When KLaSrF6 (P3, no. 143) is calculated with PET-MAD-S 1.6 (machine-learned potential) (remark: doubtful), the E_f is -4.1 eV atom⁻¹.
We ran SevenNet-0 (machine-learned potential) on SrAlGaTe4 (I222, no. 23) and found that its Debye temperature from elastic constants is 153.2 K.
We ran DFT-PBEsol on HfNb2Mo3 (Cmmm, no. 65) (using the TiNb2Mo3 cell parameters) and found that its mean density of states in a window of roughly ±0.2 eV centred on E_F is 0.879 states/eV per atom.
When cubic BAs (F-43m, no. 216) is calculated with r2SCAN+D3(BJ)-ATM, the one-third of the trace of the high-frequency dielectric tensor is 9.284, the mean long-wavelength refractive index is 3.047 and the Δn (n_e − n_o) is 0.000. Experimentally, BAs (F-43m) has a refractive index of 3.04 (zincblende, at 908 nm).
We ran DFT-PBEsol on In2Ga2AlN5 (I-4m2, no. 119) (remark: doubtful) and found that its static relative permittivity is 12.
When Ta3Mo (Cmmm, no. 65) is calculated with DFT-PBEsol, the e-ph coupling constant is 0.617 and the electron mean free path λ (300 K) is 5.522 nm.
We ran r2SCAN-L on Y2TeH4 (R-3m, no. 166) (remark: doubtful) and found that its m_h* (harmonic average over directions) is 0.451 mₑ.
We ran DFT-HSE06 on V2Nb2CN3 (Amm2, no. 38) (remark: doubtful: it includes the strain energy of another functional's geometry) and found that its E_f is -1.0 eV atom⁻¹.
When CoRuAu2 (I-4m2) (on the lattice of RuRhAu2) is calculated with SevenNet-0 (machine-learned potential), the minimum optical phonon frequency ω_min at the Γ point (imaginary modes negative) is -77.20 1/cm.
When LaPdGa (P-6m2) is calculated with DFT-PBEsol, the Debye temperature from elastic constants is 168.2 K.
We ran DFT-HSE06 on Co2AlSi2 (P-3m1, no. 164) and found that its mean density of states in a window of roughly ±0.2 eV centred on E_F is 0.221 states/eV per atom.
When tetragonal Pt2Si (+5.4% [110]/[001] shear strain) is calculated with DFT-r2SCAN, the minimum optical phonon frequency ω_min at the Γ point (imaginary modes negative) is 135.8 1/cm.
We ran DFT-r2SCAN on Ti2MoAl (Fm-3m, no. 225) and found that its calculated E_g is 0.0 eV.
When Au3BiTe4 (C2/m, no. 12) (using the Ag3BiTe4 cell parameters) is calculated with DFT-r2SCAN, the minimum optical phonon frequency ω_min at the Γ point (imaginary modes negative) is -62.27 1/cm.
We ran HISS on VMo3N4 (P-6m2, no. 187) (+2.4% [0001]/[1-100] shear strain) and found that its mean density of states in a window of roughly ±0.2 eV centred on E_F is 0.266 states/eV per atom.
When DyRuAsO (P4/nmm, no. 129) is calculated with DFT-r2SCAN, the mean density of states in a window of roughly ±0.2 eV centred on E_F is 0.951 states/eV per atom, the spin polarization near E_F is -74.63 % and the largest local magnetic moment (spin contribution) is 4.748 μ_B. Experimentally, DyRuAsO (Pmmn) has an ordered moment of 7.6 μB (for Dy, give or take 0.1, at 1.5 K, by neutron diffraction, on a polycrystal).
We ran DFT (LDA) on Hg7S4Se3 (R3m, no. 160) and found that its calculated E_g is 0.0 eV.
We ran DFT-PBEsol on IrN2 (P21/c) (remark: without LO-TO splitting) and found that its highest optical phonon frequency at Γ is 882 1/cm.
We ran DFT-HSE06 on PdAuNiIn (Pmmm, no. 47) and found that its mean density of states in a window of roughly ±0.2 eV centred on E_F is 0.175 states/eV per atom and its Fermi-surface average of v_F is 6.024 10⁵ m/s.
When Ni6GaAs (P4/mmm, no. 123) is calculated with PET-OMat-S (machine-learned potential), the E_f is -0.2 eV atom⁻¹.
When BaSrZnN2 (I4mm, no. 107) is calculated with PET-OMat-S (machine-learned potential), the atomic volume is 21 Å³/atom.
When ScTa3Zr2 (P-62m, no. 189) is calculated with DFT-PBEsol, the mean density of states in a window of roughly ±0.2 eV centred on E_F is 1.286 states/eV per atom.
When Pt2PdB (Imma) is calculated with r2SCAN+SOC (remark: doubtful: it includes the strain energy of another functional's geometry), the E_f is -0.2 eV atom⁻¹.
We ran DFT (LDA) on Mg2Cd2ZnSe5 (Imm2, no. 44) and found that its m_h* (harmonic average over directions) is 0.303 mₑ.
We ran DFT-r2SCAN on Pb3Ga2O6 (I4/mmm, no. 139) (remark: without LO-TO splitting) and found that its highest optical phonon frequency at Γ is 583 1/cm.
We ran DFT-HSE06 on CuNbO3 (R-3, no. 148) and found that its calculated E_g is 2.7 eV. Experimentally, CuNbO3 (C2/m) has a band gap of 2.0 eV.
When CaZrSb2 (R3m, no. 160) is calculated with DFT-PBEsol, the Debye temperature from elastic constants is 234.7 K.
When Pb2SnSe3 (Imm2) is calculated with DFT-r2SCAN, the calculated E_g is 0.3 eV. In the lab, Pb2SnSe3 (alloy, Fm-3m) shows a band gap of 0.1 eV (film, doped, 2 K, infrared Landau-level magneto-spectroscopy).
When SrSbNO2 (Ima2) is calculated with DFT-HSE06, the calculated E_g is 1.0 eV.
We ran DFT-HSE06 on Pt3Ga (R-3m, no. 166) and found that its atomic volume is 15 Å³/atom. In experiments on Pt3Ga (P4/mbm), the volume is 14.76 Å³/atom (diffraction).
We ran r2SCAN+D3(BJ)-ATM on LuSc3Zn2In2 (I4mm, no. 107) and found that its atomic volume is 21 Å³/atom.
When La2IrTe (R-3m, no. 166) is calculated with PET-OMat-S (machine-learned potential), the atomic volume is 31 Å³/atom.